Relaxed structures from a DFT study of interstitial Pt in Ga2O3 (R-3c)

They can include metastable forms and reference structures, such as a clean host or a free molecule. Learned potentials proposed many of the starting structures, and made any amorphous part.

A periodic cell (Ga76O114Pt, charge +5, atomic moments summing to 0.9 μB), relaxed in r2SCAN:
191
Lattice="7.4783 10.0743 4.4812 12.4638 -1.4392 -4.4812 -4.9855 11.5135 -4.4812" pbc="T T T"
O 8.246 8.49 -7.818
O 5.756 10.222 -7.842
O 8.482 11.471 -7.834
Ga 7.483 10.055 -6.992
Ga 7.459 7.209 -6.416
Ga 4.989 11.493 -6.418
Ga 9.982 11.499 -6.416
O 9.251 4.485 -5.603
O 11.629 5.731 -5.571
O 6.509 5.762 -5.596
O 4.228 7.06 -5.574
O 9.251 7.057 -5.605
O 1.725 8.734 -5.574
O 6.726 8.763 -5.585
O 11.698 8.789 -5.591
O 3.999 10.064 -5.607
O 8.99 10.073 -5.59
O 1.727 11.371 -5.599
O 6.725 11.375 -5.605
O 11.717 11.39 -5.602
O 4.229 13.068 -5.6
O 9.236 13.079 -5.605
O 6.485 14.364 -5.564
O 11.502 14.402 -5.596
O 9.254 15.702 -5.555
Ga 7.461 4.313 -4.773
Ga 4.99 8.636 -4.771
Ga -0.022 8.7 -4.811
Ga 9.971 8.659 -4.755
Ga 2.482 12.944 -4.782
Ga 7.502 12.907 -4.78
Ga 12.478 12.949 -4.779
Ga 10.005 17.314 -4.776
Pt 12.463 4.312 -4.349
Ga 12.472 1.319 -4.165
Ga 4.991 5.76 -4.181
Ga 9.864 5.811 -4.156
Ga -2.499 10.081 -4.18
Ga 2.501 10.089 -4.206
Ga 7.48 10.06 -4.171
Ga 12.463 10.082 -4.184
Ga 4.96 14.359 -4.16
Ga 10.014 14.395 -4.154
Ga 12.474 18.724 -4.175
O 8.467 0.01 -3.352
O 10.738 1.341 -3.378
O 8.233 3.015 -3.377
O 5.952 4.314 -3.359
O 8.185 5.629 -3.352
O 10.747 7.303 -3.375
O 8.464 8.617 -3.357
O 13.449 8.633 -3.374
O 3.486 8.667 -3.364
O 0.761 9.911 -3.359
O 5.749 9.939 -3.351
O 10.729 9.934 -3.351
O -1.727 11.637 -3.361
O 3.246 11.645 -3.369
O 8.241 11.637 -3.356
O 13.223 11.646 -3.37
O 0.979 12.949 -3.369
O 5.967 12.93 -3.363
O 8.243 14.244 -3.404
O -1.744 14.259 -3.375
O 3.241 14.258 -3.351
O 13.221 14.261 -3.365
O 5.719 15.963 -3.404
O 10.75 15.979 -3.359
O 15.68 15.962 -3.367
O 8.472 17.29 -3.401
O 13.444 17.284 -3.351
O 10.731 18.591 -3.353
O 3.21 5.597 -3.334
O 0.783 7.16 -3.333
O 5.719 7.326 -3.336
O -1.468 8.618 -3.331
O 10.958 12.951 -3.35
O 13.185 2.896 -3.215
O 10.876 4.408 -3.206
O 13.331 5.649 -3.202
Ga 7.477 15.833 -2.765
Ga 2.589 7.242 -2.574
Ga -2.58 7.255 -2.574
Ga 9.922 2.836 -2.491
Ga 5.002 2.864 -2.545
Ga 15.023 2.86 -2.48
Ga 7.454 7.202 -2.511
Ga 12.449 7.263 -2.484
Ga 0.002 11.534 -2.541
Ga 4.976 11.499 -2.536
Ga 9.982 11.509 -2.539
Ga 14.937 11.504 -2.541
Ga 2.482 15.824 -2.54
Ga 12.481 15.833 -2.535
Ga 9.969 20.163 -2.542
Ga 0 5.754 -2.266
Ga 4.98 0.014 -1.956
Ga 2.481 12.941 -1.96
Ga 7.476 12.919 -1.968
Ga 12.477 12.95 -1.956
Ga 4.956 17.297 -1.966
Ga 10.003 17.289 -1.964
Ga 2.571 4.234 -1.933
Ga 7.457 4.317 -1.937
Ga 5.001 8.649 -1.929
Ga 9.947 8.647 -1.929
Ga 0.034 8.748 -1.928
Ga 14.961 8.652 -1.936
Ga 17.338 12.926 -1.931
Ga 0.019 17.288 -1.932
Ga 12.467 4.33 -1.592
O 6.652 14.509 -1.224
O 9.037 15.781 -1.222
O 6.743 17.211 -1.22
O 4.22 1.584 -1.135
O 1.466 2.889 -1.124
O 6.497 2.868 -1.123
O 4.251 4.183 -1.11
O 9.2 4.176 -1.121
O -0.807 4.317 -1.096
O 1.643 5.777 -1.089
O 6.718 5.887 -1.106
O 11.686 5.925 -1.071
O 16.702 5.898 -1.125
O 3.976 7.171 -1.122
O 8.975 7.201 -1.123
O 13.971 7.216 -1.121
O 1.75 8.458 -1.121
O 6.714 8.505 -1.104
O 11.691 8.518 -1.113
O 16.694 8.509 -1.108
O 4.225 10.197 -1.115
O 9.205 10.218 -1.125
O 14.192 10.211 -1.12
O 1.504 11.499 -1.138
O 6.489 11.521 -1.099
O 11.474 11.529 -1.119
O 16.452 11.496 -1.111
O 4.21 12.796 -1.118
O 14.216 12.825 -1.135
O 9.191 12.851 -1.096
O 1.755 14.523 -1.119
O 11.743 14.524 -1.117
O 4.039 15.843 -1.095
O 1.751 17.144 -1.121
O 4.236 18.847 -1.093
O 6.479 20.181 -1.116
Ga 2.506 1.426 -0.294
Ga 5.001 5.743 -0.277
Ga 9.917 5.766 -0.296
Ga 2.495 10.091 -0.29
Ga 7.472 10.073 -0.294
Ga 12.461 10.09 -0.298
Ga 17.429 10.066 -0.28
Ga 4.943 14.345 -0.335
Ga 10.034 14.38 -0.337
Ga 2.491 18.721 -0.29
Ga 7.476 15.833 -0.168
Ga 4.988 2.873 0.297
Ga 7.463 7.202 0.312
Ga 12.442 7.235 0.326
Ga 2.585 7.26 0.331
Ga 4.981 11.51 0.299
Ga 9.976 11.501 0.275
Ga 14.949 11.51 0.298
Ga 2.476 15.837 0.279
O 5.73 4.449 1.129
O 3.442 5.748 1.106
O 8.447 5.756 1.131
O 5.72 7.069 1.123
O 10.701 7.08 1.125
O 3.273 8.807 1.128
O 8.223 8.763 1.128
O 13.217 8.774 1.132
O 5.973 10.095 1.142
O 10.95 10.08 1.118
O 3.25 11.397 1.122
O 8.252 11.358 1.113
O 13.216 11.385 1.112
O 5.734 13.132 1.143
O 10.694 13.097 1.119
O 3.5 14.417 1.122
O 8.302 14.452 1.144
O 5.871 15.809 1.146
Ga 9.958 8.653 1.944
Ga 7.47 12.85 1.904
Ga 5.001 8.653 1.966
Ga 7.479 10.056 2.542
O 6.5 8.644 3.374
O 9.205 9.953 3.368
O 6.713 11.679 3.353

A periodic cell (Ga32O48Pt, charge +4), relaxed in r2SCAN with forces of up to 0.11 eV/Å left:
81
Lattice="-4.9855 -8.6352 0 -9.971 0 0 -4.9855 -2.8784 -8.9624" pbc="T T T"
Ga -14.81 -8.665 -8.657
Ga -10.047 -8.714 -8.655
Ga -12.442 -4.308 -8.665
Ga -7.486 -4.179 -8.656
O -13.926 -10.103 -7.857
O -8.929 -10.053 -7.869
O -11.734 -8.759 -7.856
O -16.605 -8.63 -7.854
O -14.213 -7.026 -7.867
O -6.616 -5.751 -7.851
O -9.203 -4.478 -7.866
O -6.683 -2.693 -7.855
O -9.12 -7.176 -7.85
O -11.442 -5.756 -7.844
O -14.194 -4.448 -7.843
O -11.692 -2.716 -7.842
Ga -12.446 -7.199 -7.034
Ga -9.938 -2.865 -7.035
Ga -4.975 -2.861 -7.035
Ga -7.459 -7.195 -6.529
Ga -17.449 -10.111 -6.402
Ga -12.443 -10.066 -6.407
Ga -14.895 -5.746 -6.404
Ga -9.973 -5.711 -6.401
O -15.695 -10.154 -5.657
O -10.891 -7.207 -5.656
O -13.168 -5.913 -5.652
O -5.759 -4.207 -5.656
O -10.697 -4.136 -5.652
O -13.47 -2.885 -5.651
O -10.697 -10.203 -5.612
O -13.202 -8.49 -5.611
O -8.447 -2.876 -5.611
O -8.185 -8.575 -5.496
O -15.872 -7.128 -5.494
O -8.287 -5.873 -5.494
Ga -12.446 -4.312 -5.034
Ga -14.914 -8.642 -4.763
Ga -9.973 -8.642 -4.763
Ga -7.459 -4.284 -4.763
Ga -12.444 -7.215 -4.214
Ga -9.929 -2.857 -4.215
Ga -4.988 -2.856 -4.214
Ga -7.455 -7.186 -3.947
O -11.609 -5.627 -3.487
O -4.028 -4.369 -3.483
O -11.717 -2.925 -3.484
O -11.454 -8.62 -3.368
O -6.699 -3.007 -3.367
O -9.204 -1.296 -3.367
O -6.431 -8.613 -3.327
O -9.203 -7.362 -3.327
O -14.143 -7.29 -3.321
O -6.734 -5.584 -3.325
O -9.007 -4.29 -3.324
O -4.206 -1.342 -3.322
Ga -9.923 -5.787 -2.575
Ga -5.008 -5.749 -2.573
Ga -7.457 -1.429 -2.573
Ga -2.453 -1.388 -2.573
Ga -12.438 -4.31 -2.451
Ga -14.925 -8.637 -1.943
Ga -9.965 -8.629 -1.943
Ga -7.452 -4.293 -1.944
O -13.215 -8.8 -1.124
O -8.21 -8.777 -1.135
O -10.697 -7.016 -1.11
O -5.704 -7.046 -1.134
O -13.281 -5.742 -1.131
O -8.458 -5.738 -1.133
O -5.688 -4.469 -1.11
O -10.781 -4.317 -1.13
O -3.296 -2.858 -1.124
O -8.168 -2.735 -1.123
O -10.971 -1.442 -1.109
O -5.974 -1.393 -1.122
Ga -12.416 -7.312 -0.32
Ga -7.457 -7.186 -0.315
Ga -9.853 -2.779 -0.319
Ga -5.089 -2.831 -0.319
Pt -12.444 -4.307 -0.008

A periodic cell (Ga76O114Pt), relaxed in r2SCAN with forces of up to 0.10 eV/Å left:
191
Lattice="7.4783 10.0743 4.4812 12.4638 -1.4392 -4.4812 -4.9855 11.5135 -4.4812" pbc="T T T"
O 8.234 8.542 -7.859
O 5.743 10.188 -7.841
O 8.467 11.52 -7.843
Ga 7.48 10.088 -7.016
Ga 7.485 7.218 -6.402
Ga 4.988 11.495 -6.416
Ga 9.959 11.508 -6.434
O 6.501 5.749 -5.609
O 11.504 5.762 -5.602
O 4.2 7.072 -5.585
O 9.222 7.08 -5.594
O 1.728 8.763 -5.598
O 6.717 8.765 -5.604
O 11.71 8.761 -5.601
O 4.014 10.047 -5.601
O 8.987 10.067 -5.608
O 1.744 11.356 -5.627
O 6.728 11.371 -5.605
O 11.681 11.354 -5.593
O 4.243 13.077 -5.621
O 9.214 13.083 -5.615
O 6.504 14.389 -5.617
O 11.458 14.422 -5.605
O 9.204 15.707 -5.602
O 9.267 4.479 -5.519
Ga 2.495 12.943 -4.874
Ga 7.482 4.301 -4.781
Ga 12.478 4.331 -4.76
Ga -0.009 8.641 -4.767
Ga 4.988 8.628 -4.764
Ga 9.974 8.633 -4.775
Ga 7.481 12.951 -4.792
Ga 12.356 12.95 -4.779
Ga 9.967 17.269 -4.778
Ga 12.477 1.441 -4.187
Ga 4.978 5.741 -4.154
Ga 9.967 5.756 -4.164
Ga 2.491 10.042 -4.204
Ga -2.48 10.087 -4.186
Ga 7.492 10.071 -4.193
Ga 12.449 10.063 -4.183
Ga 5.001 14.398 -4.2
Ga 9.946 14.413 -4.189
Ga 12.448 18.695 -4.188
Ga 14.705 14.787 -4.027
O 0.975 12.85 -3.491
O 13.23 3.011 -3.364
O 8.225 5.632 -3.355
O 13.227 5.632 -3.359
O 0.757 7.327 -3.357
O 5.735 7.32 -3.367
O 10.732 7.325 -3.364
O -1.513 8.637 -3.358
O 3.474 8.623 -3.357
O 8.456 8.633 -3.369
O 13.447 8.635 -3.365
O 0.759 9.932 -3.364
O 5.76 9.918 -3.368
O 10.711 9.932 -3.361
O -1.74 11.647 -3.362
O 3.297 11.595 -3.432
O 8.244 11.639 -3.377
O 5.993 12.945 -3.402
O 10.904 12.96 -3.364
O 3.254 14.236 -3.412
O -1.714 14.261 -3.353
O 8.231 14.265 -3.37
O 5.78 15.978 -3.433
O 10.679 15.983 -3.352
O 8.446 17.282 -3.366
O 13.442 17.268 -3.357
O 10.718 18.573 -3.358
O 8.464 -0.028 -3.309
O 10.758 1.298 -3.338
O 8.242 3.017 -3.337
O 5.963 4.322 -3.342
O 10.97 4.321 -3.35
O 3.239 5.63 -3.344
O 13.101 11.611 -3.263
O 13.041 14.338 -3.315
O 15.758 16.077 -3.323
O 15.895 13.016 -2.75
Ga 5.042 11.479 -2.57
Ga 2.538 15.84 -2.562
Ga 7.476 15.835 -2.555
Ga 4.974 2.884 -2.528
Ga 9.99 2.872 -2.539
Ga 14.957 2.879 -2.542
Ga -2.455 7.178 -2.5
Ga 2.489 7.195 -2.525
Ga 7.477 7.202 -2.545
Ga 12.463 7.198 -2.539
Ga -0.013 11.497 -2.541
Ga 9.963 11.502 -2.532
Ga 12.376 15.9 -2.467
Ga 9.958 20.133 -2.537
Ga 14.895 11.427 -2.318
Ga 2.513 12.824 -2.158
Ga 9.975 8.637 -1.95
Ga 7.49 12.942 -1.968
Ga -0.01 17.283 -1.978
Ga 5.031 17.346 -2.011
Ga 4.981 0 -1.931
Ga 2.493 4.319 -1.938
Ga 7.482 4.333 -1.949
Ga 12.461 4.325 -1.943
Ga 0.012 8.638 -1.945
Ga 4.979 8.618 -1.936
Ga 14.966 8.6 -1.945
Ga 17.492 12.905 -1.85
Ga 12.416 12.967 -1.903
Ga 9.93 17.276 -1.943
O 1.42 14.438 -1.54
O 4.087 15.93 -1.307
O 1.515 11.489 -1.155
O 4.364 12.722 -1.235
O 6.756 14.532 -1.157
O 4.224 1.576 -1.126
O 1.511 2.884 -1.121
O 6.497 2.888 -1.133
O -0.728 4.195 -1.111
O 4.225 4.182 -1.115
O 9.218 4.185 -1.135
O 1.739 5.886 -1.115
O 6.716 5.9 -1.14
O 11.706 5.903 -1.136
O 16.693 5.886 -1.119
O 4.004 7.185 -1.116
O 8.994 7.206 -1.14
O 13.973 7.187 -1.123
O 1.743 8.502 -1.115
O 6.721 8.503 -1.127
O 11.71 8.511 -1.124
O 16.693 8.489 -1.108
O 14.197 10.142 -1.058
O 4.234 10.173 -1.114
O 9.218 10.199 -1.122
O 6.548 11.489 -1.145
O 11.456 11.51 -1.093
O 9.21 12.828 -1.122
O 11.674 14.536 -1.079
O 8.981 15.835 -1.114
O 1.731 17.209 -1.115
O 6.741 17.162 -1.139
O 4.239 18.885 -1.137
O 6.495 20.157 -1.112
O 16.481 11.458 -0.971
O 14.094 12.79 -0.983
Ga 5.031 14.491 -0.415
Ga 2.5 1.454 -0.302
Ga 4.99 5.75 -0.309
Ga 9.963 5.758 -0.327
Ga 17.473 10.036 -0.259
Ga 2.502 10.073 -0.291
Ga 7.485 10.069 -0.304
Ga 12.445 10.069 -0.269
Ga 9.944 14.395 -0.276
Ga 2.518 18.832 -0.329
Pt 2.683 14.062 -0.013
Ga 5.011 2.875 0.308
Ga 2.496 7.195 0.296
Ga 7.468 7.209 0.272
Ga 12.459 7.199 0.284
Ga 4.992 11.534 0.271
Ga 9.968 11.522 0.293
Ga 7.475 15.849 0.291
Ga 14.972 11.503 0.4
O 5.759 4.492 1.077
O 3.471 5.759 1.118
O 8.449 5.785 1.061
O 5.738 7.087 1.12
O 10.718 7.098 1.105
O 3.249 8.759 1.127
O 8.227 8.779 1.11
O 13.204 8.752 1.127
O 5.965 10.095 1.111
O 10.946 10.083 1.125
O 3.253 11.379 1.15
O 8.236 11.398 1.117
O 5.725 13.105 1.105
O 10.717 13.086 1.129
O 8.447 14.403 1.12
O 5.724 15.707 1.084
O 13.215 11.366 1.16
Ga 4.993 8.655 1.937
Ga 9.958 8.668 1.942
Ga 7.466 12.961 1.924
Ga 7.482 10.111 2.513
O 6.489 8.682 3.347
O 9.211 9.967 3.354
O 6.723 11.658 3.357

A periodic cell (Ga32O48Pt), relaxed in r2SCAN with forces of up to 0.15 eV/Å left:
81
Lattice="-4.9855 -8.6352 0 -9.971 0 0 -4.9855 -2.8784 -8.9624" pbc="T T T"
Ga -7.551 -4.4 -8.694
Ga -14.94 -8.571 -8.644
Ga -10 -8.418 -8.616
Ga -12.458 -4.282 -8.639
Pt -10.245 -10.777 -8.464
O -8.625 -9.752 -7.903
O -14.014 -10.022 -7.847
O -16.564 -8.662 -7.764
O -11.777 -8.675 -7.817
O -14.192 -7.056 -7.8
O -9.189 -6.969 -7.802
O -11.478 -5.729 -7.815
O -6.49 -5.738 -7.813
O -9.263 -4.432 -7.826
O -7.064 -2.825 -7.842
O -11.673 -2.73 -7.834
O -14.109 -4.581 -7.731
Ga -7.462 -7.176 -6.974
Ga -12.469 -7.143 -6.97
Ga -9.946 -2.85 -7.012
Ga -4.801 -3.126 -6.555
Ga -12.435 -10.061 -6.423
Ga -17.361 -10.024 -6.422
Ga -14.942 -5.846 -6.394
Ga -9.968 -5.725 -6.392
O -15.665 -10.21 -5.588
O -13.208 -8.51 -5.57
O -8.23 -8.489 -5.582
O -10.936 -7.183 -5.577
O -8.231 -5.873 -5.589
O -10.717 -4.181 -5.56
O -8.449 -2.863 -5.57
O -10.749 -10.236 -5.463
O -15.939 -7.193 -5.54
O -13.204 -5.889 -5.539
O -5.717 -4.296 -5.457
O -13.31 -2.819 -5.468
Ga -14.939 -8.636 -4.773
Ga -9.962 -8.625 -4.77
Ga -12.42 -4.33 -4.704
Ga -7.51 -4.318 -4.745
Ga -12.458 -7.201 -4.166
Ga -9.972 -2.86 -4.172
Ga -7.474 -7.188 -4.148
Ga -5.02 -2.838 -3.966
O -6.505 -8.686 -3.429
O -14.194 -7.323 -3.36
O -9.214 -7.293 -3.353
O -6.763 -5.566 -3.369
O -11.471 -8.619 -3.342
O -11.716 -5.623 -3.33
O -9.008 -4.287 -3.341
O -4.015 -4.294 -3.323
O -11.699 -3.012 -3.316
O -6.759 -2.986 -3.292
O -9.217 -1.299 -3.338
O -4.223 -1.277 -3.328
Ga -5.009 -5.756 -2.549
Ga -9.979 -5.723 -2.53
Ga -7.494 -1.403 -2.503
Ga -2.486 -1.425 -2.535
Ga -14.972 -8.647 -1.99
Ga -9.991 -8.61 -1.957
Ga -12.473 -4.297 -1.909
Ga -7.5 -4.281 -1.923
O -6.004 -7.048 -1.457
O -8.277 -8.773 -1.162
O -13.494 -5.725 -1.158
O -13.172 -8.741 -1.148
O -10.705 -7.03 -1.132
O -8.504 -5.694 -1.118
O -10.742 -4.418 -1.098
O -5.761 -4.403 -1.087
O -8.248 -2.722 -1.088
O -3.297 -2.745 -1.109
O -10.981 -1.471 -1.132
O -5.977 -1.41 -1.116
Ga -12.402 -7.13 -0.358
Ga -7.626 -7.177 -0.349
Ga -9.97 -2.857 -0.252
Ga -5.033 -2.81 -0.264

A periodic cell (Ga76O114Pt, charge +3, atomic moments summing to 1 μB), relaxed in r2SCAN:
191
Lattice="7.4783 10.0743 4.4812 12.4638 -1.4392 -4.4812 -4.9855 11.5135 -4.4812" pbc="T T T"
O 8.252 8.492 -7.826
O 5.756 10.209 -7.845
O 8.472 11.482 -7.846
Ga 7.487 10.056 -7.004
Ga 7.474 7.201 -6.421
Ga 4.989 11.488 -6.425
Ga 9.981 11.503 -6.424
O 9.256 4.467 -5.589
O 6.515 5.75 -5.612
O 11.59 5.772 -5.608
O 4.242 7.058 -5.609
O 9.241 7.051 -5.59
O 1.731 8.727 -5.584
O 6.73 8.759 -5.596
O 11.698 8.792 -5.595
O 4.001 10.056 -5.61
O 8.995 10.071 -5.593
O 1.727 11.364 -5.602
O 6.725 11.365 -5.608
O 11.717 11.39 -5.606
O 4.222 13.052 -5.596
O 9.229 13.068 -5.597
O 11.493 14.397 -5.608
O 9.22 15.694 -5.566
O 6.47 14.357 -5.538
Ga 7.473 4.307 -4.771
Ga 4.994 8.627 -4.782
Ga 9.971 8.644 -4.758
Ga -0.013 8.673 -4.803
Ga 2.481 12.935 -4.778
Ga 7.489 12.909 -4.781
Ga 12.48 12.952 -4.788
Ga 9.992 17.292 -4.792
Pt 12.426 4.325 -4.366
Ga 12.461 1.358 -4.168
Ga 5.019 5.752 -4.21
Ga -2.489 10.08 -4.184
Ga 2.501 10.074 -4.206
Ga 7.482 10.06 -4.177
Ga 12.469 10.081 -4.188
Ga 4.958 14.36 -4.155
Ga 10.001 14.381 -4.176
Ga 12.475 18.709 -4.183
Ga 9.882 5.782 -4.119
O 8.463 -0.002 -3.358
O 10.724 1.33 -3.371
O 8.21 2.998 -3.365
O 5.958 4.301 -3.368
O 3.262 5.588 -3.423
O 8.169 5.626 -3.357
O 0.784 7.177 -3.374
O 5.732 7.323 -3.359
O 10.747 7.31 -3.371
O 3.488 8.648 -3.375
O 8.464 8.618 -3.359
O 13.45 8.636 -3.374
O 0.762 9.915 -3.363
O 5.748 9.937 -3.359
O 10.736 9.937 -3.357
O -1.728 11.642 -3.362
O 3.244 11.633 -3.368
O 8.243 11.633 -3.355
O 13.231 11.644 -3.373
O 0.978 12.945 -3.369
O 5.962 12.924 -3.36
O 10.961 12.945 -3.359
O 8.241 14.236 -3.394
O -1.744 14.261 -3.379
O 13.23 14.256 -3.379
O 5.719 15.962 -3.391
O 10.746 15.964 -3.377
O 15.711 15.955 -3.36
O 8.476 17.289 -3.399
O 13.457 17.273 -3.364
O 10.732 18.584 -3.363
O -1.47 8.625 -3.345
O 3.238 14.243 -3.334
O 13.177 2.896 -3.208
O 13.327 5.67 -3.219
O 10.738 4.427 -3.063
Ga 7.481 15.833 -2.767
Ga 2.608 7.194 -2.582
Ga 12.482 15.827 -2.556
Ga 9.899 2.829 -2.478
Ga 5.01 2.855 -2.547
Ga 14.993 2.867 -2.5
Ga -2.541 7.247 -2.538
Ga 7.457 7.199 -2.518
Ga 12.458 7.248 -2.493
Ga 0.001 11.53 -2.542
Ga 4.978 11.498 -2.539
Ga 9.985 11.505 -2.542
Ga 14.948 11.501 -2.541
Ga 2.485 15.822 -2.536
Ga 9.97 20.151 -2.542
Ga 0.076 5.77 -2.232
Ga 4.979 0.003 -1.952
Ga 2.605 4.238 -1.958
Ga 2.484 12.937 -1.954
Ga 7.477 12.919 -1.972
Ga 12.485 12.941 -1.966
Ga 4.961 17.291 -1.969
Ga 10.004 17.279 -1.977
Ga 7.452 4.311 -1.933
Ga 5.01 8.647 -1.943
Ga 9.956 8.644 -1.938
Ga 14.962 8.641 -1.944
Ga 0.038 8.744 -1.931
Ga 17.361 12.923 -1.929
Ga 0.019 17.276 -1.942
Ga 12.425 4.312 -1.683
O 1.829 5.844 -1.272
O 6.651 14.498 -1.219
O 11.752 14.512 -1.151
O 9.031 15.778 -1.233
O 6.742 17.199 -1.224
O 4.216 1.573 -1.137
O 1.482 2.903 -1.136
O 6.494 2.856 -1.12
O 4.278 4.177 -1.12
O -0.807 4.265 -1.108
O 6.722 5.887 -1.106
O 11.7 5.92 -1.059
O 16.701 5.888 -1.132
O 4.026 7.192 -1.128
O 8.983 7.194 -1.132
O 13.978 7.217 -1.114
O 1.756 8.474 -1.133
O 6.726 8.502 -1.11
O 11.696 8.516 -1.12
O 16.697 8.5 -1.117
O 4.234 10.197 -1.122
O 9.209 10.215 -1.126
O 14.196 10.203 -1.125
O 1.51 11.495 -1.134
O 6.496 11.513 -1.102
O 11.481 11.524 -1.124
O 16.457 11.489 -1.113
O 4.213 12.79 -1.116
O 9.194 12.849 -1.097
O 14.222 12.82 -1.139
O 1.759 14.517 -1.117
O 4.047 15.837 -1.089
O 1.754 17.139 -1.12
O 4.238 18.845 -1.099
O 6.485 20.165 -1.117
O 9.144 4.161 -1.045
Ga 10.044 14.388 -0.357
Ga 2.492 1.433 -0.3
Ga 5.002 5.75 -0.281
Ga 9.925 5.752 -0.301
Ga 2.502 10.077 -0.295
Ga 7.477 10.068 -0.295
Ga 12.463 10.082 -0.302
Ga 17.438 10.058 -0.281
Ga 4.951 14.339 -0.328
Ga 2.497 18.714 -0.293
Ga 7.471 15.822 -0.156
Ga 4.988 2.87 0.293
Ga 2.554 7.232 0.283
Ga 7.47 7.195 0.308
Ga 12.448 7.228 0.314
Ga 4.985 11.504 0.296
Ga 9.978 11.503 0.273
Ga 14.949 11.501 0.292
Ga 2.494 15.836 0.281
O 5.733 4.442 1.129
O 3.442 5.745 1.091
O 8.448 5.758 1.142
O 5.73 7.065 1.126
O 10.706 7.078 1.118
O 3.267 8.786 1.114
O 8.229 8.762 1.121
O 13.217 8.77 1.131
O 5.973 10.086 1.133
O 10.951 10.075 1.112
O 3.253 11.389 1.12
O 8.252 11.364 1.113
O 13.216 11.373 1.109
O 5.738 13.116 1.134
O 10.711 13.088 1.108
O 3.511 14.411 1.123
O 8.313 14.454 1.127
O 5.904 15.794 1.171
Ga 9.962 8.645 1.942
Ga 7.474 12.868 1.916
Ga 4.995 8.644 1.952
Ga 7.478 10.056 2.539
O 6.501 8.635 3.367
O 9.207 9.948 3.36
O 6.719 11.666 3.355

A periodic cell (Ga32O48Pt, charge +4), relaxed in r2SCAN with forces of up to 0.82 eV/Å left:
81
Lattice="-4.9855 -8.6352 0 -9.971 0 0 -4.9855 -2.8784 -8.9624" pbc="T T T"
Ga -9.989 -8.683 -8.753
Ga -12.498 -4.285 -8.751
Ga -7.434 -4.31 -8.752
Ga -14.958 -8.635 -8.472
O -9.106 -7.079 -8.054
O -11.553 -5.853 -8.054
O -9.265 -4.345 -8.055
O -8.988 -10.067 -7.88
O -14.196 -4.455 -7.88
O -6.735 -2.751 -7.88
O -13.937 -10.061 -7.825
O -16.703 -8.807 -7.827
O -11.672 -8.754 -7.841
O -14.235 -7.039 -7.823
O -6.529 -5.734 -7.843
O -11.72 -2.787 -7.841
Ga -12.519 -7.24 -7.06
Ga -7.419 -7.223 -7.061
Ga -4.988 -2.88 -7.086
Ga -9.983 -2.812 -7.063
Pt -9.974 -5.755 -6.9
Ga -17.472 -10.069 -6.448
Ga -12.459 -10.098 -6.447
Ga -14.945 -5.743 -6.448
O -10.825 -7.164 -5.657
O -8.329 -5.796 -5.658
O -10.765 -4.318 -5.658
O -15.717 -10.233 -5.627
O -10.745 -10.247 -5.64
O -13.197 -8.499 -5.626
O -8.239 -8.455 -5.619
O -15.962 -7.182 -5.627
O -13.175 -5.915 -5.621
O -5.704 -4.186 -5.64
O -8.507 -2.908 -5.622
O -13.473 -2.845 -5.64
Ga -9.963 -8.74 -4.844
Ga -14.958 -8.636 -4.818
Ga -12.561 -4.278 -4.845
Ga -7.399 -4.259 -4.843
Ga -9.974 -5.756 -4.477
Ga -7.405 -7.252 -4.176
Ga -12.552 -7.236 -4.177
Ga -4.987 -2.88 -4.228
Ga -9.96 -2.787 -4.177
O -6.476 -8.677 -3.4
O -11.444 -8.608 -3.438
O -14.248 -7.326 -3.397
O -9.202 -7.168 -3.399
O -11.582 -5.721 -3.396
O -6.771 -5.608 -3.436
O -9.134 -4.384 -3.399
O -3.982 -4.333 -3.408
O -11.703 -3.061 -3.44
O -6.746 -3.022 -3.409
O -9.195 -1.27 -3.399
O -4.232 -1.282 -3.406
Ga -5.007 -5.764 -2.6
Ga -2.481 -1.454 -2.6
Ga -7.477 -1.424 -2.599
Ga -9.974 -5.766 -2.092
Ga -14.96 -8.638 -1.956
Ga -9.977 -8.65 -1.977
Ga -12.47 -4.313 -1.981
Ga -7.474 -4.318 -1.979
O -13.211 -8.762 -1.171
O -8.237 -8.74 -1.194
O -5.758 -7.065 -1.169
O -13.422 -5.771 -1.193
O -5.733 -4.486 -1.226
O -8.267 -2.768 -1.195
O -3.228 -2.722 -1.226
O -10.953 -1.455 -1.171
O -6.006 -1.438 -1.224
O -10.704 -7.142 -1.031
O -8.417 -5.702 -1.03
O -10.802 -4.443 -1.033
Ga -4.988 -2.883 -0.662
Ga -12.488 -7.203 -0.311
Ga -7.468 -7.216 -0.31
Ga -9.969 -2.862 -0.31
